First-principles data

[r2SCAN+U] Cl6CoCrCs (F-43m): E_AFM − E_FM at the same geometry = 19.4 meV per magnetic atom, change in the magnetic energy difference (antiparallel minus parallel) per 1% volume increase = -0.42 meV per magnetic atom, relative volume excess of the ferromagnetic state over the antiparallel spin state = -0.13 %, ferromagnetic moment size normalised to that in the antiparallel configuration = 1.01
[r2SCAN+U] AgCoF3 (C2/c): mean atomic volume = 12.5 Å³ per atom
[r2SCAN] Cu5S4Sc (P2/m): magnetization M = 0.00 Bohr magnetons per atom
[r2SCAN] LiLuO8W2 (P2/c): magnetization M = 0.00 Bohr magnetons per atom
[r2SCAN+rVV10] F7GeLiMn (P3): mean atomic volume = 11.1 Å³ per atom
[r2SCAN] BCeCo4 (P6/mmm), non-spin-polarized: mean atomic volume = 11.9 Å³ per atom [measured: BCeCo4 (P6/mmm): volume = 12.53 Å³/atom (diffraction)]
[vdW-DF3-opt2] PdSSe (Pca21): magnetization M = 0.00 Bohr magnetons per atom
[r2SCAN] L12 ScAl3 (Pm-3m): mass density = 3.06 g cm⁻³, atomisation energy per atom = 4.18 eV per atom, density of states at the Fermi level = 0.30 per eV per atom [measured: density = 3.032 g/cm³ (X-ray density)]
[r2SCAN+U fit to orders, Monte Carlo] CoF6Fe (P21/c): Néel temperature T_N from a fit to the energies of magnetic orderings = 389 K
[HSE06] Ca4P2Te (C2/m): calculated band gap = 2.02 eV
[PBE] CuLaMg (P-62m): bulk modulus B_0 = 49 GPa
[GW (G0W0 from HSE06)] Ba4Bi2O (I4/mmm): calculated band gap = 1.52 eV